DFT results

| formula | symmetry | system | measured | functional | result |
|---|---|---|---|---|---|
| PbBi2S4 | R-3m | - | PbBi2S4 (Pnma): volume 24.86 Å³/atom (diffraction) | r²SCAN+rVV10 | average volume per atom 26.1 Å3/atom |
| BiIrTe6 | R-3, #148 | (11-20) facet | - | DFT (r2SCAN) | E_vac − EF 5.26 eV |
| Sr2Rh3Ir2B4 | Fmmm, #69 | - | - | DFT (r2SCAN) | bulk modulus 167 GPa |
| Nb3Bi2 | R-3m, #166 | - | - | DFT (r2SCAN) | average volume per atom 22.4 Å3/atom |
| Zr3Ti2Ir3 | P63/mcm, #193 | - | - | DFT-PBEsol | G 55 GPa; Young's modulus (Y) 149 GPa |
| Sc2SnTe3Se | R3m, #160 | - | - | Meep, on r²SCAN with the gap of HSE06 | wire grid polarizer contrast ratio at 365 nm 41.6 dB; TM transmittance of the wire-grid polarizer at 365 nm 62 % |
| NaBa3Pd3Si20 | Pm-3n, #223 | - | - | DFT (r2SCAN) | ρ 3.97 g/cc; decomposition energy ΔEd (compound minus competing phases) 26 meV/atom; E_coh 4.45 eV atom⁻¹; DOS at EF 0.48 per eV per atom |
| Pt5Zn4Ga | Pmmm, #47 | (011) facet | - | DFT (r2SCAN) | E_vac − EF 5.01 eV |
| Li3SrN3 | Imm2, #44 | - | - | a learned potential, harmonic, on a structure that the potential relaxed and DFT didn't | MLIP-predicted lowest ω_opt(Γ) (< 0 if imaginary) -135 1/cm; highest zone-centre mode wavenumber from an ML force field neglecting LO/TO splitting 1416 1/cm; MLIP-predicted frequency of the softest cell-doubling mode (negative for an unstable mode) -138 1/cm; frequency of the most unstable phonon mode with a machine-learned interatomic potential (negative, or 0 if all modes are stable) -138 1/cm; maximum phonon frequency (machine-learning potential) 1416 1/cm |
| CsTaMoReTe3 | P21/m | - | - | DFT (r2SCAN) | r2SCAN resistivity of a square wire of width 8 nm at 300 K 77.4 μΩ·cm |
| Pd2Ga2Al | P-3m1, #164 | (01-11) facet | - | DFT (r2SCAN) | E_vac − EF 4.49 eV |
| LiTiOF3 | Pc | - | - | r²SCANh | calculated bandgap energy 4.73 eV |